Computed values

| Compound | Space group | Case | Method | Result | expt. |
|---|---|---|---|---|---|
| NbSiC2 | P63mc | P substituting for C (next to 1 Nb and 3 Si), 1 in 16 | DFT (r2SCAN) | DOS within ~0.4 eV of E_F 0.357 states/eV per atom | - |
| 3R-NbSe2 | - | 2D sheet, 4L | DFT (LDA) | work function Φ 5.87 eV | NbSe2 (P63/mmc): work function = 5.9 eV |